Compound, Symmetry, System, Theory, Result, experimental value
Sr2HfRuO6, I4/m, "+2% biaxial strain parallel to (100), zero out-of-plane strain", PBEsol, mean nearest-neighbour distance 2.137 Å; distance from hafnium to the closest atom in its first coordination shell 2.060 Å; largest Hf–ligand distance in the first coordination shell 2.083 Å, -
SnSi3O8, Cmmm, "biaxial ε∥ = -1%, (001) plane", PBE, largest O–ligand distance in the first coordination shell 2.174 Å; strain perpendicular to the (001) plane 0.587 %, -
Nb2Se3, P21/m, "-1.5% biaxial strain parallel to (001), zero out-of-plane strain", GFN1-xTB (tight binding), density of states N(E) averaged over approximately EF ± 0.2 eV 0.870 states/eV per atom; strain energy 2.642 meV/atom; direction-averaged in-plane stress σip (positive for tension) -2.140 GPa, -
C1b MnPtSb, -, -, HSE06, magnetization M 1.4 μB/atom, "saturation moment per atom 1.3 μB (C1b, approximate value)"
alpha-cristobalite germanium dioxide, P41212, "biaxial ε∥ = +2.4%, (001) plane", PBEsol, atomic volume 15 Å^3/atom, unstrained GeO2 (P42/mnm): volume 9.20 Å³/atom (diffraction)
PtNiGeSi, P21/m, -, PBEsol, density of states N(E) averaged over approximately EF ± 0.2 eV 0.366 states/eV per atom, -
Cd6SSe2Te3, P3m1, -, LAK, electron band mass 0.10 m_0, -
In2SeS, R3m, at p = 6 GPa, PBE+D3(BJ), volume strain εV -12.27 %, -
NaCdAsO4, Pnma, -, PBEsol+U, calculated Eg^dir 2.041 eV, -
MnP-type vanadium arsenide, -, "biaxial ε∥ = +3%, (010) plane", PBE, density of states N(E) averaged over approximately EF ± 0.2 eV 0.634 states/eV per atom; strain energy 20.64 meV/atom; direction-averaged in-plane stress σip (positive for tension) 6.913 GPa, -
ScAl3O6, R3, +1.2% uniaxial deformation along [0001], PBEsol, atomic volume 9 Å^3/atom, -
Na2LaNdO4, I-4m2, +1% uniaxial deformation along [110], PBEsol, mean lateral strain ε_lat -0.342 %, -
B2 LaZn, -, -, PBE, density of states N(E) averaged over approximately EF ± 0.2 eV 1.070 states/eV per atom; average band velocity magnitude at EF 4.000 10⁵ m/s, -
ScInN2, R-3m, -, LDA, formation energy -1.1 eV atom⁻¹, -
cubic zinc telluride, -, -, PBE, atomic volume 30 Å^3/atom, volume 28.22 Å³/atom (diffraction)
SnGe3O8, Immm, -2.4% uniaxial deformation along [010], rigid-ion Morse (force field), atomic volume 10 Å^3/atom, -